Within r2SCAN+rVV10, GeTa2O6 (space group C2/c) is found to have a formation energy of -2.73 eV/atom.
LiTbP4O12 (space group C2/c) was studied in r²SCAN, where its mean atomic volume equals 12.3 A^3/atom. In experiments on it, the volume is 12.45 Å³/atom (293 K, diffraction).
SrBi2O4 (space group I4/mmm) was studied in r²SCAN, where its calculated band gap E_g equals 0.59 eV.
SbS (space group C2/c) was studied in PBEsol, where its mean atomic volume equals 27.6 A^3/atom.
Within r2SCAN+rVV10, the HgZn13Ga2Al2S16Cl8(001) surface (space group P-4) is found to have an ionization energy (IE) calculated with a semilocal XC functional of 8.53 eV and a semilocal EA of 6.40 eV.
Within r²SCAN, inverse spinel MgAl2O4 (space group P4122) is found to have a mean atomic volume of 9.3 A^3/atom. Measurements on MgAl2O4 (Fd-3m) find a volume of 9.87 Å³/atom (diffraction).
Within r²SCAN, Sc3In(SH)4S4 (space group P3m1) is found to have a formation energy of -1.15 eV/atom.
Within r²SCAN, the Ca2ZrO4(001) surface (space group Pbca) is found to have an ionization energy of 4.87 eV.
Within HSE06, Li3SbSe4 (space group Pmn21) is found to have a calculated band gap E_g of 2.42 eV.
Within r²SCAN, the CaNiSi(100) surface (space group P21/c) (slab: large) is found to have a r²SCAN ΔE_ads(H) of -0.50 eV, a r²SCAN ΔE_ads(N) of -0.52 eV and a r2SCAN-calculated ΔΔE_ads(H − N) of 0.02 eV.
Within r²SCAN, CsTa9W4GaBi4 (space group Pmmm) is found to have a calculated band gap E_g of 0.00 eV.
MnTiN2 (space group P2/c) was studied in r²SCAN, where its largest local moment equals 3.92 μ_B, its saturation magnetization equals 0.00 T, its unsigned degree of spin polarisation at E_F equals 0.00 % and its E(lowest non-FM order) − E(FM) equals -71 meV per magnetic atom.
Within HSE06, TlTc2O8 (space group P-1) is found to have a calculated smallest direct band-gap energy E_g,dir of 2.96 eV and a calculated E_g (with SOC) of 2.81 eV.
Within r²SCAN, NaSr3SbO6 (space group R-3c) is found to have a density of 5.23 g/cm^3, an energy above the lowest-energy combination of other phases of -73 meV atom⁻¹ and an E_coh of 4.95 eV/atom.
Within r²SCAN, Ba3Ge4 (space group Cmcm) is found to have a bulk modulus B of 35 GPa.
The (410) surface of LaSn (space group Pnma) was studied in r²SCAN (remark: on (410), next to La), where its r²SCAN barrier height E_b for dissociative chemisorption of gaseous N2 equals 0.31 eV.
Ba3SrAg8Si4S16 (space group F222) was studied in r2SCAN+rVV10, where its magnetic moment per atom equals 0.00 μB per atom.
titanite-type CaSi2O5 (space group C2/c) was studied in r2SCAN+rVV10, where its density equals 3.67 g/cm^3, its energy above the lowest-energy combination of other phases equals 34 meV atom⁻¹ and its E_coh equals 6.45 eV/atom.
Within r²SCAN, RhCu2Be3 (space group P4/mmm) is found to have a modulus of rigidity of 93 GPa and an elastic modulus of 237 GPa.
ScRu3Be2Al6 (space group P6/mmm) was studied in r2SCAN, harmonic, where its frequency of the lowest-lying optic mode at the Brillouin-zone centre (r²SCAN, imaginary taken as negative) equals 100 1/cm, its maximum Γ-point phonon frequency ω_max (r²SCAN, no non-analytic term correction) equals 591 1/cm, its lowest wavenumber of the cell-doubling phonons calculated with r2SCAN (negative if imaginary) equals 52 1/cm, its largest imaginary phonon frequency (r2SCAN, given as negative, 0 if none) equals 0 1/cm, its upper limit of the r2SCAN phonon spectrum equals 591 1/cm and its r2SCAN phonon frequency averaged over all modes equals 280 1/cm.
BiAuO2 (space group C2/c) was studied in r²SCAN, where its density equals 9.00 g/cm^3, its energy above the lowest-energy combination of other phases equals 131 meV atom⁻¹, its E_coh equals 3.55 eV/atom and its density of states at the Fermi level equals 0.02 per eV per atom.
the YRhO3(112) surface (space group Pnma) (on: cation) was studied in r²SCAN, where its adsorption energy of NH3 at a cation site equals -1.93 eV.
Within r²SCAN, TiPd4In3 (space group Pmmn) is found to have a magnetic moment per atom of 0.00 μB per atom.
Within the study of a defect (r2SCAN, against HSE06's band edges), interstitial H (H_{i}) in Sr4Sb2O (space group I-42d) is found to have a defect formation energy E_f (E_F at midgap, most favorable chemical potentials) of 1.19 eV.
AgAl(NH3)F4 (space group P21) was studied in r2SCAN+rVV10, where its magnetic moment per atom equals 0.00 μB per atom.
Within r²SCAN, KMo4S8 (space group P-1) is found to have a mean atomic volume of 23.0 A^3/atom.
Li4BiNb3O12 (space group R3) was studied in r²SCAN, where its magnetic moment per atom equals 0.00 μB per atom.
BaLa3GeN2 (space group Cmcm) was studied in r²SCAN (remark: the magnetic order is undecided), where its magnetic moment per atom equals 0.15 μB per atom.
the Sr2YTaO6(001) surface (space group P21/c) was studied in r²SCAN (remark: from the mean of two faces 1.4 eV apart; about 1.6 eV more on a face of like energy), where its semilocal EA equals 0.79 eV and its ionization energy (IE) calculated with a semilocal XC functional equals 5.22 eV.
Within r2SCAN+rVV10, Cs12Ag5BiCuTa5Te20Se4 (space group F222) is found to have a bulk modulus B of 16 GPa.
Within r2SCAN+U, YBi7W2Te2O24 (space group P1) is found to have a magnetic moment per atom of 0.00 μB per atom.
Within r²SCAN, the CsCa3O(001) surface (space group P4/nmm) is found to have a work function Φ of 1.94 eV.